Calculated properties

When Li2PtGa (space group F-43m) is calculated with SevenNet-l3i5 (machine-learned potential), the lowest zone-centre optic mode frequency (negative when imaginary) is 123.7 1/cm.
We ran rigid-ion Morse (force field) on monoclinic lithium metatitanate (space group C2/m, monoclinic) (C2/m order with 50% unlike pairs) and found that its average volume per atom is 9.1 A^3/atom. In the lab, Li2TiO3 (C2/c) shows a volume of 8.86 Å³/atom (diffraction).
When Ga3AlSb4 (space group P-4m2) is calculated with GGA-PBEsol, the unit-cell parameter a is 4.340 angstrom, the c-axis length is 12.21 angstrom, the ρ_calc is 5.218 g cm⁻³ and the average nearest-neighbour interatomic distance is 2.652 angstrom.
When a nanosheet of GaSbBr₆ (+1.5% biaxial strain in its plane) is calculated with GGA-PBE, the calculated band gap is 2.25 eV.
We ran DFT-LDA on monoclinic SnPtS₂Se₂ (space group Pm, monoclinic) and found that its calculated minimum direct band gap is 0.458 eV.
When tetragonal HfTaC₂ (space group P4/mmm, tetragonal) is calculated with r2SCAN meta-GGA, the DOS within ~0.2 eV of E_F is 0.250 states/eV per atom, the avg. Fermi velocity v_F is 8.594 10⁵ m/s, the Hill-averaged shear modulus G_H is 219.5 GPa, the polycrystalline Young's modulus (Hill) is 528.4 GPa, the elastic tensor component C11 is 578.0 GPa and the elastic tensor component C12 is 182.3 GPa. As measured, HfTaC2 (alloy, Fm-3m) has a Young's modulus of 559.3 GPa.
When CdPbBi2 (space group P-4m2) is calculated with PET-MAD-S 1.6 (machine-learned potential) (remark: doubtful: it relaxed to a cell whose proportions differ from the given one's by over 8%), the Hill-averaged shear modulus G_H is 7.58 GPa, the polycrystalline Young's modulus (Hill) is 21.18 GPa, the elastic tensor component C11 is 40.30 GPa, the elastic tensor component C12 is 34.92 GPa, the elastic tensor component C13 is 31.11 GPa and the elastic tensor component C33 is 35.86 GPa.
When SrLaScO4 (space group I4mm) is calculated with GGA-PBEsol, the formation energy is -3.35 eV/atom.
We ran AM05 on tetragonal Hf₂TiSiO₈ (space group I-4m2, tetragonal) (-2.4% uniaxial strain along [110]) and found that its strain energy per atom is 3.288 meV atom⁻¹ and its σ (uniaxial, tension positive) is -3.591 GPa.
When a nanosheet of ordered Hf₀.₅Zr₀.₅SSe (+1.5% biaxial strain in its plane) is calculated with PBE0@PBE, the calculated minimum direct band gap is 2.554 eV.
We ran MS2 on tetragonal CaPbSn₂O₆ (space group P4/mmm, tetragonal) and found that its electron effective mass m* is 0.27 m_e.
We ran PET-MAD-S 1.6 (machine-learned potential) on monoclinic ordered Cd₀.₂₅Hg₀.₂₅Zn₀.₅Te (space group Cm, monoclinic) and found that its Hill-averaged shear modulus G_H is 16.17 GPa and its polycrystalline Young's modulus (Hill) is 43.04 GPa.
When cubic BaF2 (space group Fm-3m) is calculated with WC, the average volume per atom is 19.4 A^3/atom. Experimentally, BaF2 (Fm-3m) has a volume of 19.86 Å³/atom (diffraction).
When orthorhombic TiMo (space group Cmmm, orthorhombic) is calculated with PET-OMAD-S (machine-learned potential), the lowest zone-centre optic mode frequency (negative when imaginary) is 175.2 1/cm.
When rhombohedral chromium(III) telluride (space group R-3, rhombohedral) (+2.4% uniaxial strain along [0001]) is calculated with SevenNet-l3i5 (machine-learned potential), the average volume per atom is 25.6 A^3/atom. Measurements on unstrained Cr2Te3 (P-31c) find a volume of 24.27 Å³/atom (diffraction).
When CsBiF4 (space group R-3m) (at 6 GPa) is calculated with mBJ (remark: doubtful), the electron effective mass m* is 1.26 m_e.
We ran r2SCAN meta-GGA on Ga2Al2SiO8 (space group C2/m) (remark: without LO-TO splitting) and found that its maximum zone-center phonon frequency (no LO-TO splitting) is 931 1/cm.
When hexagonal ordered MoS₀.₅Se₁.₅ (space group P-6m2, hexagonal) is calculated with DFT-LDA, the calculated minimum direct band gap is 0.940 eV.
When tetragonal ordered Cd₀.₅Hg₀.₅Se (space group P-4m2, tetragonal) (-4.5% biaxial strain in the (001) plane) is calculated with DFT-LDA, the lowest zone-centre optic mode frequency (negative when imaginary) is 16.90 1/cm.
We ran GGA-PBEsol on tetragonal KLiTe (space group P4/nmm, tetragonal) (+2% biaxial strain in the (001) plane) and found that its strain energy per atom is 2.797 meV atom⁻¹ and its mean in-plane stress (negative in compression) is 0.733 GPa.
When orthorhombic TiNiSi₄ (space group F222, orthorhombic) is calculated with GGA-PBEsol, the DOS within ~0.2 eV of E_F is 0.562 states/eV per atom.
When trigonal CsFeMo₂O₈ (space group P-3m1, trigonal) is calculated with GGA-PBEsol, the calculated band gap is 0.81 eV.
We ran PBE+D3(BJ) on MgSn2O3 (space group P21/m) (+2.4% uniaxial strain along [010]) and found that its strain energy per atom is 1.447 meV atom⁻¹ and its σ (uniaxial, tension positive) is 1.252 GPa.
When rhombohedral Sc₂PbZrO₆ (space group R32, rhombohedral) is calculated with GGA-PBE, the electron effective mass m* is 0.76 m_e.